First-principles data

compound	space group	case	functional	remark	result	experiment
YFeB	P4/nmm	under biaxial strain of +3% in the (001) plane	r2SCAN+rVV10	doubtful: it relaxed to a cell whose proportions differ from the given one's by over 8%	density of electronic states g(E) within roughly 0.2 eV on either side of the Fermi level 0.637 states/eV per atom; spin polarization near E_F -30.57 %; maximum local spin moment 1.729 Bohr magnetons; strain energy per atom 17.65 meV per atom; mean in-plane normal stress in the tension-positive convention 6.185 GPa	-
Pt5Sn2	P4/mmm	ε_[110] = -1%, uniaxial	DFT (PBEsol)	-	cell volume per atom 17.3 Å3/atom	-
Rb3CoH6	Fm-3m	-	DFT (PBEsol)	-	total (electronic + ionic) dielectric constant 8.5	-
Ru2MoAl7Co	Cm	-	DFT (PBEsol)	-	longitudinal sound speed in the polycrystalline material 6.539 km/s; transverse sound velocity v_t of the polycrystalline aggregate 3.430 km/s; Debye temperature from elastic wave velocities 475.4 K	-
V4Fe5Ge	P4/mmm	-	MS-B86bl	doubtful	magnetization M 0.37 μB/atom	-
InAl5PSb5	P3m1	-	r2SCAN meta-GGA	-	incompressibility 57 GPa	-
L12 TiPd3	-	under biaxial strain of +2.4% in the (111) plane	DFT (PBEsol)	without LO-TO splitting	highest phonon wavenumber at q = 0 (without LO–TO splitting) 215 cm⁻¹	-
CaAgSb	P-6m2	-	r2SCAN meta-GGA	-	a-axis lattice constant 4.689 Å; length of lattice vector c 12.31 Å; density ρ 5.732 g/cm3; mean nearest-neighbor separation 2.923 Å	-
Ca2SiS4	P2_1/m	-	r2SCAN meta-GGA	-	E_form -1.73 eV atom⁻¹	-
Eu2H3Cl	P-3m1	under biaxial strain of +1.6% in the (0001) plane	DFT-LDA	-	magnetization M 2.33 μB/atom	-
ScIn2Al2N5	R3m	-	PET-OMat-S (machine-learned potential)	-	elastic constant C44 44.99 GPa; Hill-averaged Poisson ratio 0.311; longitudinal sound speed in the polycrystalline material 6.813 km/s; transverse sound velocity v_t of the polycrystalline aggregate 3.566 km/s; Debye temperature from elastic wave velocities 497.7 K	-
Mn3B7O13Br	F-43c	120° spin configuration	HSE06 hybrid DFT	-	computed bandgap energy 4.79 eV	-
Y4CuAg2In	R-3m	-	PET-MAD-S 1.6 (machine-learned potential)	-	lowest zone-center optical phonon frequency (negative if imaginary) 62.40 cm⁻¹	-
NiPtCu12	P-1	-	r2SCAN meta-GGA	-	E_form -0.03 eV atom⁻¹	-
HfTiP	P-62m	ε_[11-20] = +1%, uniaxial	DFT (PBEsol)	-	density of electronic states g(E) within roughly 0.2 eV on either side of the Fermi level 0.893 states/eV per atom; strain energy per atom 1.143 meV per atom; applied uniaxial stress (σ > 0 for tension) 2.328 GPa	-
Co2Pd3Ni4	C2/m	-	r2SCAN meta-GGA	-	density of electronic states g(E) within roughly 0.2 eV on either side of the Fermi level 0.881 states/eV per atom; spin polarization near E_F -73.83 %; maximum local spin moment 2.062 Bohr magnetons	-
In3GaAs3Bi	Cm	-	r2SCAN meta-GGA	-	cell volume per atom 29.3 Å3/atom	-
Ti2HfMoC4	C2/m	+1.5% biaxial strain in the (001) plane	CHGNet 0.3.0 (machine-learned potential)	-	cell volume per atom 10.9 Å3/atom	-
Ba2CaRuSe6	I4/m	under biaxial strain of +1.2% in the (001) plane	HSE06 hybrid DFT	-	magnetization M 0.00 μB/atom	-
C5H5NO3S	P2_1/c	pressurized to 3 GPa	rVV10	-	cell volume per atom 8.7 Å3/atom	C5H5NO3S (P21/c) at ambient pressure: volume = 10.26 Å³/atom (298 K, diffraction)
Ba2TlSbO6	R-3	-	DFT-LDA	without LO-TO splitting	highest phonon wavenumber at q = 0 (without LO–TO splitting) 677 cm⁻¹	-
Cs2PdIClBr2	Pm	-	HSE06 hybrid DFT	-	avg. NN distance at the Pd site (4 neighbors) 2.465 Å	-
RhBO3	R-3c	-	DFT (PBEsol)	-	computed bandgap energy 1.19 eV	-
Sr5La	P4/mmm	-	r2SCAN-L	-	cell volume per atom 51.3 Å3/atom	-
InBiS2	R-3m	under biaxial strain of +0.8% in the (0001) plane	r2SCAN meta-GGA	-	cell volume per atom 26.1 Å3/atom	-
C26H12Cl4GaS14	P21/m	-	HSE06+D3(BJ)	doubtful: the average over energy may be far from the value at the Fermi level itself, and can even change the other way	density of electronic states g(E) within roughly 0.4 eV on either side of the Fermi level 0.045 states/eV per atom	-
BaCdCu2P2	P-3m1	at the lattice parameters of BaMgCu2P2	HSE06 hybrid DFT	-	density of electronic states g(E) within roughly 0.2 eV on either side of the Fermi level 0.026 states/eV per atom	-
Hg2GeS4	I-42m	-	DFT (PBEsol)	-	cell volume per atom 24.7 Å3/atom	-
Sb2S3	R-3c	pressurized to 0.5 GPa	r2SCAN meta-GGA	-	hole effective mass (harmonic mean over directions) 0.719 m0; median ħω of optical transitions 3.651 eV	-
Ni3AlZn2Ga	C2/m	under biaxial strain of -2.4% in the (010) plane	PET-OMAD-S (machine-learned potential)	-	strain energy per atom 13.68 meV per atom; mean in-plane normal stress in the tension-positive convention -7.478 GPa	-
Co6Mg3Al2Si	Immm	pressurized to 4.5 GPa	HSE06 hybrid DFT	-	computed bandgap energy 0.00 eV	-
LuNi3Si2	P6/mmm	under biaxial strain of +1.5% in the (0001) plane	DFT (PBEsol)	-	density of electronic states g(E) within roughly 0.2 eV on either side of the Fermi level 0.642 states/eV per atom; strain energy per atom 5.033 meV per atom; mean in-plane normal stress in the tension-positive convention 4.217 GPa	-